Calculated properties

Co3Pd (space group Imm2), (100) surface, 6.4 Å film | PBEsol | electronic DOS in a window of about ±0.2 eV centered on the Fermi energy: 1.277 states/eV per atom | spin polarization ratio near the Fermi energy: -74.23 % | maximum atom-resolved spin moment: 1.976 μB
tetragonal Al$_5$CuW$_2$ (space group P4/mmm) | PBE | electronic DOS in a window of about ±0.4 eV centered on the Fermi energy: 0.156 states/eV per atom
trigonal ordered CuGa$_{0.5}$Al$_{0.5}$O$_2$ (space group P$\bar{3}$m1), $\mathrm{Al_{Cu}}^{0}$ center, under -1.2% of biaxial strain in the (0001) plane, 32-atom cell | B3LYP | calculated width of the largest electronic gap close to E$_F$: 1.095 eV | calculated occupied-unoccupied gap: 0.794 eV; vs lab value: undoped CuGa0.5Al0.5O2 (alloy, R-3m): band gap 2.84 eV (optical absorption)
rhombohedral ordered Ge$_{0.5}$Si$_{2.5}$N$_4$ (space group R$\bar{3}$m) | PBE | lattice parameter a: 5.575 Å | cell length c: 13.72 Å